Calculated properties

## Co3Ni2Si10 (space group Immm), -2% biaxial strain in the (001) plane
MACE-MPA-0 (machine-learned potential) results
strain-induced change in total energy: 11.20 meV per atom
average in-plane stress (tensile positive): -7.080 GPa

## wurtzite magnesium oxide, biaxial ε∥ = +2.25%, (0001) plane
PBEsol results
remark: doubtful: it relaxed to a cell whose proportions differ from the given one's by over 8%
static εr: 9.5
experiment: unstrained MgO (phase not stated): static permittivity 10 (77 K, at 10 GHz)

## In3AlN4 (space group P3m1)
r²SCAN results
theoretical Eg^dir: 0.613 eV

## Cd2SSe (space group R-3m)
PBEsol results
remark: doubtful
DOS near EF (about ±0.2 eV): 0.131 states/eV per atom

## tetragonal niobium arsenide (NbAs) (space group I4₁md)
r²SCAN results
formation energy: -0.80 eV atom⁻¹

## rhombohedral Al₂YLuO₆ (space group R32)
PBEsol results
unit-cell parameter a: 5.244 Å
c: 12.55 Å
density: 6.897 g/cm3
mean nearest-neighbour distance: 1.950 Å
d_min(Al–first shell): 1.883 Å
longest Al–X distance (X = first-shell neighbor): 1.890 Å

## CSi7 (space group Pmm2)
r²SCAN results
volume per atom: 17.3 Å3/atom

## trigonal Cd₅PbSeTe₅ (space group P3m1)
PBE results
average electron effective mass: 0.26 m₀

## monoclinic HfTi₂O₅ (space group Cm)
MACE-MPA-0 (machine-learned potential) results
isotropic shear modulus μ (Hill approximation): 40.15 GPa
aggregate Young's modulus Y (VRH): 106.9 GPa

## trigonal barium antimonate (BaSb₂O₆) (space group P-31m), biaxial ε∥ = -1.2%, (0001) plane
PW91 results
strain-induced change in total energy: 3.467 meV per atom
average in-plane stress (tensile positive): -2.832 GPa

## orthorhombic CrSrSbO₄ (space group Pnma)
r²SCAN results
theoretical band gap on the k-point mesh, which may exceed the true gap (0 if below 0.1 eV): 1.09 eV

## Ga4Se3Te3 (space group C2/m)
LDA results
formation energy: -0.29 eV atom⁻¹

## cubic Ga₄Cu (space group Im-3m)
r²SCAN results
theoretical bandgap: 0.00 eV

## cubic W₂CsN₆ (space group Fd-3m), under 2.5 GPa
PBE results
volume per atom: 16.8 Å3/atom

## tetragonal Pd₆PtFe (space group P4/mmm)
SevenNet-l3i5 (machine-learned potential) results
B0: 141 GPa

## cubic strontium magnesium molybdate (Sr₂MgMoO₆) (space group Fm-3m)
HSEsol results
theoretical bandgap: 3.28 eV
experiment: Sr2MgMoO6 (I4/m): band gap 2.7 eV (powder, diffuse reflectance)